SnTiSrBaO6 (Pmm2)
functional: r2SCAN0
computed VBM–CBM gap: 5.84 eV

Sn3Ti2S10 (C2/m)
functional: vdW-DF-cx
computed VBM–CBM gap: 0.43 eV

zinc-blende mercury(II) sulfide (110) surface, 16.7 Å thick layer
functional: vdW-DF-cx
computed VBM–CBM gap: 0.27 eV
experimental value: HgS (F-43m): optical gap = 0.54 eV (film, absorption edge from transmission and reflection)

NaKTe (001) surface (Pnma), 4.6 Å thick layer
functional: GLLB-SC
computed VBM–CBM gap: 5.25 eV